First-principles data

Crystal, Symmetry, Case, Theory, Result, experimental value
Zr3GeO8, I-42m, -, DFT (PBE), cell parameter a 5.043 Å; c-axis length 10.57 Å; ρ 5.859 g/cm³; average nearest-neighbor distance 1.959 Å; shortest center-to-vertex distance in the Zr coordination polyhedron 2.055 Å; longest Zr–X distance (X = first-shell neighbor) 2.239 Å, "a = 5.005, c = 10.452 Å (diffraction)"
AlInCu₂O₄, "P3̄m1, no. 164", (0001) plane strained biaxially by +0.8%, DFT (PBEsol), cell parameter a 3.093 Å; c-axis length 11.49 Å; ρ 5.805 g/cm³; average nearest-neighbor distance 1.894 Å; shortest center-to-vertex distance in the Al coordination polyhedron 1.998 Å; longest Al–X distance (X = first-shell neighbor) 1.998 Å, -
InGaSe2, P4/mmm, +4.5% biaxial strain in the (001) plane, DFT (PBEsol), cell parameter a 4.152 Å; c-axis length 5.479 Å; ρ 6.022 g/cm³; average nearest-neighbor distance 2.739 Å; shortest center-to-vertex distance in the Se coordination polyhedron 2.739 Å; longest Se–X distance (X = first-shell neighbor) 2.936 Å, -
ZnCu₂O₄, "I4₁/a, no. 88", -, DFT (PBEsol), cell parameter a 5.950 Å; c-axis length 8.052 Å; ρ 5.975 g/cm³; average nearest-neighbor distance 1.870 Å, -